DFT results

MGGAC predicts that Y2SiCrO8 [I-4] has a calculated lowest direct bandgap of 1.215 eV.
HSE06 hybrid DFT predicts that Zn2Hg2SSe3 [P3m1] has a calculated lowest direct bandgap of 0.869 eV.
RS-DDH gives Ga2Si2O7 [C2/m] (-3.6% [001] uniaxial strain, lateral dimensions fixed) a calculated lowest direct bandgap of 7.041 eV.
DFT-LDA gives In5BiTe9 [Cm] (remark: doubtful: the gap is so narrow that the bands may be crossed or inverted) a calculated lowest direct bandgap of 0.444 eV.
GW (G₀W₀@HSE06) predicts that ScPbIO6 [P312] (at the lattice parameters of GaPbIO6) has a calculated lowest direct bandgap of 4.759 eV.
rVV10 gives GeH2Cl2 [C2/m] a calculated lowest direct bandgap of 2.944 eV.
M08-HX gives PbHg3S2Se2 [Fmm2] a calculated lowest direct bandgap of 3.839 eV.
GFN1-xTB (tight binding) gives Si5Ge4Sn [Imm2] (-1.2% uniaxial strain along [001]) (remark: doubtful: the gap is so narrow that the bands may be crossed or inverted) a calculated lowest direct bandgap of 0.089 eV.
PBEsol+SOC gives MgZnPbTiO6 [R3] (at the lattice parameters of MgZnPbMnO6) a calculated lowest direct bandgap of 1.995 eV.
DFT-LDA gives Mn6Te5S [R3] (+1.6% [11-20] uniaxial strain, lateral dimensions fixed) (remark: doubtful: the gap is so narrow that the bands may be crossed or inverted) a calculated lowest direct bandgap of 0.402 eV.
HSE06 hybrid DFT predicts that WAlO4 [C2/m] has a calculated lowest direct bandgap of 2.401 eV and a median optical transition energy E_med of 7.563 eV.
HSEsol gives SnPtO4 [Cmmm] (-0.75% biaxial strain in the (100) plane) a calculated lowest direct bandgap of 1.604 eV, a strain energy Es of 2.613 meV/atom and a direction-averaged in-plane stress σip (positive for tension) of -5.132 GPa.
GW (G₀W₀@PBEsol) predicts that calcium sulfite [P2_1/c] has a calculated lowest direct bandgap of 7.588 eV.
DFT (PBEsol) gives double perovskite LiLa2NbO6 a calculated lowest direct bandgap of 3.563 eV.
DFT (PBEsol) gives B3AlP3As [Pmm2] (remark: doubtful: the gap is so narrow that the bands may be crossed or inverted) a calculated lowest direct bandgap of 0.072 eV.
GW (G₀W₀@HSE06) predicts that ordered SrCaMg0.5Cd0.5P2 [Cm] ([100] axis strained uniaxially by +1%) has a calculated lowest direct bandgap of 2.294 eV.
DD-RSH-CAM predicts that Ga2Al2NP3 [Cm] (biaxially strained by -1% in the (100) plane) has a calculated lowest direct bandgap of 1.172 eV.
HSE06 hybrid DFT gives ordered In0.3Ga0.1Al0.6As0.6Sb0.4 [C2] ([100] axis strained uniaxially by +1%) a calculated lowest direct bandgap of 1.355 eV, a strain energy Es of 0.524 meV/atom and a longitudinal stress in uniaxial tension (+) or compression (−) of 0.663 GPa.
HSE06+D3 gives BaIn2O4 [R-3m] (+5.4% shear deformation between [1-100] and [11-20]) a calculated lowest direct bandgap of 2.695 eV, a strain energy Es of 3.024 meV/atom and a shear component of the stress tensor of 1.056 GPa. Experimentally, unstrained BaIn2O4 (monoclinic, P21/c) has a band gap of 2.8 eV (powder, diffuse reflectance).
HSE06+D3 gives ordered In0.75Ga0.25Se0.75S0.25 [Cm] (biaxially strained by +2% in the (100) plane) a calculated lowest direct bandgap of 1.041 eV, a strain energy Es of 6.183 meV/atom and a direction-averaged in-plane stress σip (positive for tension) of 1.785 GPa.
r²SCAN0 gives MgPb3S2SeTe [I4mm] (+1.6% uniaxial strain along [110], other dimensions held) a calculated lowest direct bandgap of 2.149 eV and a median optical transition energy E_med of 4.555 eV.
evGW0@PBEsol predicts that Mo3S4Se2 [Cm] (external pressure of 6 GPa) has a calculated lowest direct bandgap of 1.369 eV.
evGW0@r²SCAN predicts that ordered AgCNTe0.75S0.25 [Pm] (biaxially strained by +1.5% in the (001) plane) has a calculated lowest direct bandgap of 3.053 eV and a median optical transition energy E_med of 6.875 eV.
MN15 gives Ga6N2P3As [P3m1] (+3% shear strain between [1-100] and [0001]) a calculated lowest direct bandgap of 1.317 eV.
PBE0 gives C13H10P4O5 [C2] a calculated lowest direct bandgap of 3.793 eV.
DFT (PBEsol) predicts that CaSiP2O8 [C2/c] has a calculated lowest direct bandgap of 5.876 eV.
AM05 gives Lu2NbVO8 [I-4m2] a calculated lowest direct bandgap of 3.406 eV.
r²SCAN+rVV10 gives ZrTeSe4 [C2/m] (biaxially strained by +3% in the (100) plane) a calculated lowest direct bandgap of 0.613 eV.
HSE03 predicts that CuAu-type In0.5Ga0.5P has a calculated lowest direct bandgap of 1.607 eV. Experiment gives In0.5Ga0.5P (alloy, F-43m) a band gap of 1.98 eV.
HSE06 hybrid DFT predicts that Y2In4O9 [Cm] has a calculated lowest direct bandgap of 3.149 eV.
rVV10 predicts that carbon dioxide [P4_2/mnm] has a calculated lowest direct bandgap of 6.697 eV.
HSE03 gives ordered MoS0.5SeTe0.5 [P3m1] (biaxially strained by +2% in the (0001) plane) a calculated lowest direct bandgap of 0.644 eV.